{"compound": "Cd6MgMnS4Se4", "space_group": "P2/m", "method": "vdW-DF2", "computed band gap [eV]": 0.00}
{"compound": "BaCF2MnO3", "space_group": "P63/m", "method": "GGA-PBEsol", "largest atomic spin magnetic moment [Bohr magnetons]": 4.197}
{"compound": "double perovskite O6SbSr2Y", "system": "(010)-oriented surface, 11.7 Å thick", "method": "SG4", "CBM depth below vacuum [eV]": 3.04}
{"compound": "Rh3Sn4", "space_group": "C2/m", "system": "(100)-oriented surface, 18.8 Å thick", "method": "r2SCAN meta-GGA", "γ_surf [J m-2]": 1.53}
{"compound": "In4PAsSb2", "space_group": "I-42m", "method": "AM05", "computed HOMO-LUMO energy gap ΔEHL [eV]": 0.000}
{"compound": "BiSc3Te3Y", "space_group": "Amm2", "method": "GGA-PBEsol", "atomic volume [Å3/atom]": 25.9}
{"compound": "BaGa3Si", "space_group": "I4mm", "system": "neutral Si-on-Ga antisite (4-fold site), 45-atom cell", "method": "GGA-PBEsol", "electronic density of states near the Fermi level (within about 0.4 eV) [states/eV per atom]": 0.295}
{"compound": "CuGaLaNi", "space_group": "R3m", "system": "(11-20)-oriented surface, 4.2 Å thick", "method": "HSE06 hybrid DFT", "remark": "doubtful: it includes the strain energy of another functional's geometry", "γ_surf [J m-2]": 1.22}
{"compound": "GeHfTa", "space_group": "P4/nmm", "system": "(001)-oriented surface, 14.8 Å thick", "method": "r2SCAN meta-GGA", "electronic density of states near the Fermi level (within about 0.2 eV) [states/eV per atom]": 0.973}
{"compound": "TaAs2", "space_group": "C2/m", "experiment": "a = 9.343, b = 3.386, c = 7.762 Å (monoclinic C2/m, X-ray powder diffraction, on the paper's own axes)", "method": "r2SCAN meta-GGA", "cell parameter a [Å]": 9.365, "b-axis lattice constant [Å]": 3.418, "cell length c [Å]": 7.798}
{"compound": "AsPt", "space_group": "P63/mmc", "system": "(10-10)-oriented surface, 13.4 Å thick", "method": "r2SCAN+D3(BJ)", "electronic density of states near the Fermi level (within about 0.2 eV) [states/eV per atom]": 0.466}
{"compound": "Mg3O8Sn5", "space_group": "Cmm2", "system": "two-dimensional crystal, 1L nanosheet", "method": "rev-vdW-DF2", "cleaving energy [J m-2]": 0.25}
{"compound": "AmSb", "space_group": "R-3m", "system": "Y(Am), sublattice concentration 1/14", "method": "HSE06 hybrid DFT", "electronic density of states near the Fermi level (within about 0.4 eV) [states/eV per atom]": 0.414, "spin polarization around the Fermi energy [%]": 18.89, "net spin magnetisation per cell [Bohr magnetons]": 6.419, "largest atomic spin magnetic moment [Bohr magnetons]": 6.431}
{"compound": "Sr4Pt3P", "space_group": "Pmm2", "system": "Hf substituting for Sr (next to 4 P and 3 Pt), 1 in 16", "method": "GAM", "remark": "doubtful: it includes the strain energy of another functional's geometry", "substitutional energy [eV]": 1.26}
{"compound": "NiPtZr2", "space_group": "Pmc21", "method": "MACE-MPA-0 (machine-learned potential)", "Hill-averaged shear modulus GH [GPa]": 39.90, "modulus of elasticity (Hill average) [GPa]": 109.1, "frequency of the highest optical mode at Γ in the computed cell [1/cm]": 180.2, "Voigt-Reuss-Hill Poisson ratio ν_VRH": 0.367, "longitudinal wave velocity of the polycrystalline aggregate [km s⁻¹]": 4.377, "S-wave velocity of the polycrystalline material [km s⁻¹]": 2.004}
{"compound": "YbRu2Si2", "space_group": "I4/mmm", "system": "neutral Si vacancy, 25-atom cell", "method": "revTPSS", "electronic density of states near the Fermi level (within about 0.4 eV) [states/eV per atom]": 0.600}
{"compound": "Fe3Ir", "space_group": "Pmmn", "system": "(100)-oriented surface, 8.0 Å thick", "method": "WC", "remark": "doubtful", "electronic density of states near the Fermi level (within about 0.2 eV) [states/eV per atom]": 1.147, "spin polarization around the Fermi energy [%]": -19.65, "largest atomic spin magnetic moment [Bohr magnetons]": 2.226}
{"compound": "Hf2LaNaO6", "space_group": "Imm2", "system": "Sb(Hf), sublattice concentration 1/8", "method": "HSE06 hybrid DFT", "remark": "doubtful: it includes the strain energy of another functional's geometry", "substitutional energy [eV]": 8.52}
{"compound": "HfZrV4", "space_group": "F-43m", "system": "neutral V vacancy, 24-atom cell, from the pure elements", "method": "optB88-vdW", "remark": "doubtful: it includes the strain energy of another functional's geometry", "formation enthalpy [eV]": 1.96}
{"compound": "InMgPt", "space_group": "I4mm", "system": "(100)-oriented surface, 12.1 Å thick", "method": "r2SCAN meta-GGA", "work function [eV]": 4.01}
{"compound": "O2Si", "space_group": "Cmc21", "system": "Ar(i)^0, calculated in a cell of 24 atoms", "experiment": "undoped O2Si (phase not stated): band gap 9.0 eV (indirect)", "method": "DD-r2SCANH", "computed widest DOS gap near the Fermi level EF [eV]": 10.80, "computed HOMO-LUMO energy gap ΔEHL [eV]": 10.80}
{"compound": "AgZnPS4", "space_group": "I-4", "system": "(100) surface, 8.5 Å film", "method": "GGA-PBEsol", "γ_surf [J m-2]": 0.29}
{"compound": "Hf2NbVN4", "space_group": "Cm", "system": "neutral V vacancy, 32-atom cell", "method": "r2SCAN meta-GGA", "mean radial displacement of the defect's first coordination shell (positive outward) [Å]": 0.103, "maximum host-atom displacement Δr_max [Å]": 0.175}
{"compound": "Ca2GeSiZn2", "space_group": "P-6m2", "system": "V(Ge)^0, 24-atom cell, chemical potentials of the pure elements", "method": "r2SCAN+SOC", "formation enthalpy [eV]": 2.53}
{"compound": "Al2C4Ta3Zr3", "space_group": "P3m1", "method": "r2SCAN meta-GGA", "electronic density of states near the Fermi level (within about 0.4 eV) [states/eV per atom]": 0.305}
{"compound": "CdHgZnTe3", "space_group": "P3m1", "system": "(11-20) surface, 6.7 Å film", "method": "r2SCAN meta-GGA", "CBM depth below vacuum [eV]": 3.78}
{"compound": "Au5Hf", "space_group": "C2/m", "system": "(110)-oriented surface, 14.4 Å thick", "method": "r2SCAN meta-GGA", "work function [eV]": 5.00}
{"compound": "MnAl12", "space_group": "Im-3", "system": "Fe substituting for Mn, 1 in 4", "method": "optB88-vdW", "electronic density of states near the Fermi level (within about 0.4 eV) [states/eV per atom]": 0.302}
{"compound": "PtIn2", "space_group": "Fm-3m", "system": "W substituting for In, 1 in 16", "method": "HSEsol", "electronic density of states near the Fermi level (within about 0.4 eV) [states/eV per atom]": 0.416}
{"compound": "Ti2Ru3Ni2Al3", "space_group": "P4mm", "system": "neutral Ti vacancy (next to 1 Al, 8 Ru and 5 Ti), 40-atom cell", "method": "GGA-PBEsol", "electronic density of states near the Fermi level (within about 0.4 eV) [states/eV per atom]": 0.463}
{"compound": "ordered Ge0.75Si0.25C", "space_group": "P-6m2", "system": "V(Si)^0, calculated in a cell of 32 atoms", "method": "optB88-vdW", "net spin magnetisation per cell [Bohr magnetons]": 0.002, "largest atomic spin magnetic moment [Bohr magnetons]": 0.000}
{"compound": "AgGa2Rh2", "space_group": "P4/mbm", "method": "r2SCAN meta-GGA", "cell parameter a [Å]": 7.125, "cell length c [Å]": 2.909, "mass per unit volume [g/cm³]": 10.19, "average nearest-neighbor distance [Å]": 2.567, "shortest interatomic distance [Å]": 2.524}